Calculated properties

## CoOPdTe (#160), on the lattice of PdCoOSe
DFT-PBE results
net spin moment: 0.55 μ_B/atom

## rock-salt lead telluride (#225), +2.4% uniaxial strain along [001]
GFN1-xTB (tight binding) results
mean atomic volume: 31.0 A^3/atom
experiment: unstrained PbTe (Fm-3m): volume = 33.61 Å³/atom (298 K, diffraction)

## Li2PbTa2O7 (I4/mmm)
DFT-PBE results
mean atomic volume: 12.3 A^3/atom

## strontium hafnium titanium oxide (Sr$_2$HfTiO$_6$) (#123)
CHGNet 0.3.0+D3(BJ) (machine-learned potential) results
mean atomic volume: 13.0 A^3/atom

## AsGa$_3$P$_2$ (#156)
DFT-PBEsol results
mean atomic volume: 20.9 A^3/atom

## mercurous chloride (HgCl) (#139), on the lattice of HgBr
rev-vdW-DF2 results
lowest ω$_{opt}$(Γ) (< 0 if imaginary): 36.35 cm^-1

## beta-gold monoselenide (#12), started as C2/m (form 1)
PBE+D3(BJ) results
mean atomic volume: 22.3 A^3/atom
experiment: volume = 23.02 Å³/atom (diffraction)

## tantalum zinc boride (TaZnB$_4$) (#47)
MACE-MPA-0 (machine-learned potential) results
remark: doubtful: it relaxed to a cell whose proportions differ from the given one's by over 8%
incompressibility: 247 GPa

## FeCo2Ni (Pmm2), on the lattice of FeCo2Pd
DFT-PBEsol results
DOS near E$_F$ (about ±0.2 eV): 1.028 states/eV per atom
average band velocity magnitude at E$_F$: 2.400 10⁵ m/s
spin polarisation of the electronic states near the Fermi level: -70.48 %
maximum local spin moment: 2.632 Bohr magnetons

## intermetallic RuNiAl$_2$ (#123), -0.8% uniaxial strain along [001]
RPBE results
lowest ω$_{opt}$(Γ) (< 0 if imaginary): 155.2 cm^-1

## Ge11Sn (P3m1)
SevenNet-0 (machine-learned potential) results
elastic stiffness coefficient c$_{44}$: 9.39 GPa

## intermetallic Ta$_3$Cu (#221)
EAM (force field) results
mean atomic volume: 15.5 A^3/atom

## CSi$_3$ (#115), +4.5% shear strain between [100] and [001]
DFT-PBE results
average nearest-neighbor distance: 2.053 Å
shortest bond length from Si to its first coordination sphere: 1.978 Å
longest Si bond length in the first coordination shell: 2.309 Å

## indium aluminum gallium sulfide (InAl$_2$GaS$_6$) (#146)
HSE06@PBE results
calculated E$_{gap}$: 2.80 eV

## Pb2SnNb3O9 (P-3m1)
DFT-PBE results
DOS near E$_F$ (about ±0.4 eV): 0.380 states/eV per atom

## Au3NiSn4 (P-3m1)
MACE-MPA-0 (machine-learned potential) results
mean atomic volume: 22.1 A^3/atom